Calculated properties

1. CoCu (space group P-6m2): PW91 net magnetic moment μ 0.76 μB per atom
2. vanadium oxymonochloride (VOCl) (space group Pmmn), sheet, 1 ML: PBEsol net magnetic moment μ 0.67 μB per atom
3. Co3Ag (space group I4/mmm): PW91 net magnetic moment μ 1.31 μB per atom
4. FeMoSi2 (space group P21): PBEsol net magnetic moment μ 0.07 μB per atom
5. chromous bromide (CrBr2) (space group C2/m): LDA (remark: not the ground state) net magnetic moment μ 1.33 μB per atom
6. VNbO4 (space group P21/c), (010) surface, 9.4 Å film: r2SCAN+D3(BJ) net magnetic moment μ 0.33 μB per atom
7. AlCo2Fe3 (space group P4/mmm): PBE net magnetic moment μ 1.73 μB per atom
8. Bi2MnSe2Te2 (space group R-3m): PBE+D3(BJ) net magnetic moment μ 0.71 μB per atom
9. B2FeV (space group Amm2): r2SCAN net magnetic moment μ 0.55 μB per atom
10. B2FeNi (space group Amm2): PBE net magnetic moment μ 0.29 μB per atom
11. DyVO4 (space group I41/amd): LDA (VWN) net magnetic moment μ 0.83 μB per atom
12. chromium silicon tritelluride (CrSiTe3) (space group R-3): LDA net magnetic moment μ 0.60 μB per atom [experimental value: saturation moment per atom 0.572 μB (single crystal, 2 K, SQUID magnetometry)]
13. CdCl2-type NiI2 (space group R-3m), sheet, 2 layers: PBE+D3(BJ) (remark: not the ground state) net magnetic moment μ 0.67 μB per atom
14. Nb2WVO8 (space group Cmm2), (010) surface, 6.8 Å film: PBEsol (remark: not the ground state; doubtful) net magnetic moment μ 0.23 μB per atom
15. HfTiNbVO8 (space group Cm): PBE+rVV10L net magnetic moment μ 0.17 μB per atom
16. AlAsCr2 (space group P21): PBEsol net magnetic moment μ 0.23 μB per atom